Simulation summary

formula & symmetry & lab value & theory & remark & heat of formation [eV per atom] \\
\hline
IrSn$_2$ & Fm$\bar{3}$m & - & revPBE+D3 & - & -0.27 \\
1T-SnSe2 & P-3m1 & formation enthalpy -125 kJ/mol, or -0.432 eV/atom (298 K) & BLYP & it relaxed far from the starting structure & -0.25 \\
CaZn2N2 & P-3m1 & - & B3LYP & - & -0.43 \\
gamma-cesium lead iodide & Pnma & formation enthalpy -538.9 kJ/mol (solution calorimetry in DMSO) & vdW-DF2 & - & -1.11 \\